Calculated properties

formula & space group & case & functional & remark & result & lab value \\
\hline
CsTiSe$_{2}$ & C2/c & -2% equibiaxial strain in (100) & HSE06 hybrid DFT & - & calculated energy gap 1.85 eV & - \\
GaB2NSb2 & P3m1 & - & HSE06 hybrid DFT & - & formation energy 0.18 eV atom⁻¹ & - \\
PO$_{2}$ & Im-3 & - & r2SCAN+D3(BJ) & - & mass density 2.443 g cm⁻³; average nearest-neighbour interatomic distance 1.451 Å; lattice parameter along the a axis 8.008 Å; average P-site bond length (2 nearest neighbors) 1.451 Å & PO2 (phase not stated): density 2.54 g/cm³ (294 K, orthorhombic) \\
Zn2Si2P3As & C2 & - & r2SCAN meta-GGA & doubtful & conduction-band effective mass 0.35 m_e & - \\
Li$_{2}$HgSiSe$_{4}$ & Ama2 & - & PBEsol+D3(BJ) & doubtful: it includes the strain energy of another functional's geometry & formation energy -0.71 eV atom⁻¹ & - \\
InNbO$_{4}$ & P2/c & - & revTPSS & doubtful & hole effective mass (harmonic mean over directions) 1.933 m_e & - \\
MnRu2Li & R-3m & at 12 GPa & DFT (PBEsol) & - & magnetic moment 0.00 μ_B/atom & - \\
HfPtO$_{4}$ & Cmmm & relaxed from Cmmm & r2SCAN+D3(BJ) & - & calculated energy gap 0.92 eV & - \\
Li3BiO4 & I4/mmm & - & DFT (PBEsol) & - & conduction-band effective mass 0.59 m_e & - \\
CuAlBr4 & I-4 & on the lattice of CuGaBr4 & r2SCAN meta-GGA & - & calculated energy gap 2.88 eV & unstrained CuAlBr4 (P-42c): optical gap 4.39 eV (powder, diffuse reflectance onset) \\
Na$_{5}$AgAs$_{2}$ & R-3m & - & DFT (PBEsol) & - & elastic tensor component C$_{13}$ 9.25 GPa; elastic tensor component C$_{33}$ 63.80 GPa; elastic tensor component C$_{44}$ 6.01 GPa; Poisson's ratio from the Hill-averaged bulk and shear moduli 0.326; polycrystalline P-wave velocity 3.563 km/s; polycrystalline shear wave velocity 1.812 km/s & - \\
PtPd$_{6}$Cd & P4/mmm & - & r2SCAN meta-GGA & - & mass density 12.68 g cm⁻³; average nearest-neighbour interatomic distance 2.779 Å; lattice parameter along the a axis 3.930 Å; lattice constant c 8.023 Å; average Cd-site bond length (12 nearest neighbors) 2.816 Å & - \\
KSc$_{2}$NbO$_{6}$ & R3 & - & r2SCAN meta-GGA & - & lowest photon energy hν with α ≥ 10 μm⁻¹ 4.220 eV; reflectance R at λ = 589 nm 13.75 %; real refractive index (589 nm) 2.179; optical extinction coefficient at a wavelength of 589 nm 0.000; real refractive index (193 nm) 2.280; optical extinction coefficient at a wavelength of 193 nm 1.234 & - \\
LiLa$_{2}$FeO$_{6}$ & R-3 & -2% equibiaxial strain in (11-20) & r2SCAN+rVV10 & not the ground state; doubtful & hole effective mass (harmonic mean over directions) 1.226 m_e & - \\
Ti$_{2}$InN MAX phase & - & -2.4% axial strain in the [1-100] direction & r2SCAN meta-GGA & - & V/N 14.2 Å³/atom & - \\
LaGeNbO$_{6}$ & P-31c & - & HSE06 hybrid DFT & - & mass density 5.617 g cm⁻³; average nearest-neighbour interatomic distance 1.968 Å; lattice parameter along the a axis 5.138 Å; lattice constant c 10.35 Å; average Ge-site bond length (6 nearest neighbors) 1.896 Å & - \\